DFT results

Q: What does HSE06 hybrid DFT give for Ca2SSe [R-3m] (uniaxial [0001] strain of -1.5%)?
A: The calculated direct band gap is 4.038 eV.

Task: estimate the HISS result for RuSn2 [I4/mcm] (+2% biaxial strain in the (110) plane).
Answer: mean density of states in a window of roughly ±0.2 eV centred on EF 0.433 states/eV per atom, E(ε) − E(0) 12.79 meV/atom and mean in-plane normal stress in the tension-positive convention 5.195 GPa

Q: What does r2SCAN meta-GGA give for the zirconium tantalum nitride ZrTa2N [P4/nmm]?
A: The length of lattice vector a is 3.323 Å, the unit cell dimension c is 11.15 Å, the density is 12.60 g/cc and the mean nearest-neighbour distance is 2.306 Å.

Task: estimate the DFT (PBEsol) result for the titanium tin oxide TiSn2O6 [P-31m] (at the lattice parameters of ZrSn2O6).
Answer: total (electronic + ionic) dielectric constant 382.7

Q: What does BEEF-vdW give for Ca2CdTe2S [Immm]?
A: The wavenumber of the lowest-lying optical phonon at the Brillouin zone centre (negative if imaginary) is -68.72 cm⁻¹.

Q: What does DFT-LDA give for the Ti-Fe-Co-In compound TiFeCoIn [F-43m]?
A: The calculated band gap is 0.00 eV.

Task: estimate the MACE-MPA-0 (machine-learned potential) result for the silver cadmium gallium oxide AgCd2GaO4 [Pmn21].
Answer: G_VRH 20.74 GPa, isotropic Young's modulus in the Voigt–Reuss–Hill (VRH) scheme 57.67 GPa, Hill-averaged Poisson ratio 0.390, polycrystalline longitudinal sound velocity 4.312 km s⁻¹, polycrystalline shear wave velocity 1.830 km s⁻¹ and elastic Debye temperature θD 246.3 K

Task: estimate the DFT (PBEsol) result for corundum vanadium(III) oxide [R-3c].
Answer: mean density of states in a window of roughly ±0.2 eV centred on EF 0.305 states/eV per atom, spin polarization near the Fermi level 22.86 % and highest spin moment of any atom 0.863 μB
In experiments on it, the ordered moment is 1.2 μB (for V).

Q: What does r2SCAN meta-GGA give for the iron nickel sulfide FeNi2S4 [C2/m] (at the lattice parameters of FeNi2Se4)?
A: The calculated band gap is 0.00 eV.

Q: What does OFR2 give for tetragonal molybdenum monoboride ((100) biaxial strain, ε∥ = +1.6%, ε⊥ = 0)?
A: The calculated band gap is 0.00 eV.
Experiment gives unstrained MoB (α, I41/amd) a band gap of 0 eV (metallic, no gap).

Task: estimate the OFR2 result for TiTaNbRu3 [P4mm].
Answer: mean density of states in a window of roughly ±0.2 eV centred on EF 0.772 states/eV per atom

Task: estimate the r2SCAN meta-GGA result for Rb2PdF2IBr [Pm].
Answer: enthalpy of formation -1.84 eV atom⁻¹

Task: estimate the RS-DDH result for zinc telluride ([110], [001] shear strain component = +3%).
Answer: calculated direct band gap 2.024 eV
Experimentally, unstrained ZnTe (F-43m) has a band gap of 2.26 eV.

Q: What does EAM (force field) give for the Ag-Au-Cu compound AgAu2Cu2 [C2/m] (remark: doubtful: it relaxed to a cell whose proportions differ from the given one's by over 8%)?
A: The G_VRH is 33.37 GPa, the isotropic Young's modulus in the Voigt–Reuss–Hill (VRH) scheme is 92.82 GPa, the maximum phonon frequency at Γ (simulation cell) is 181.4 cm⁻¹, the formation energy referenced to the C2/m phases of Au3Cu2 and Ag3Cu2 is 0.207 meV/atom, the Hill-averaged Poisson ratio is 0.391 and the polycrystalline longitudinal sound velocity is 3.665 km s⁻¹.

Task: estimate the DD-r2SCANH result for CuAlSeS [Pm].
Answer: calculated band gap 4.51 eV

Q: What does DFT (PBEsol) give for CsRb3Cl8 [Cm]?
A: The elastic Debye temperature θD is 119.9 K.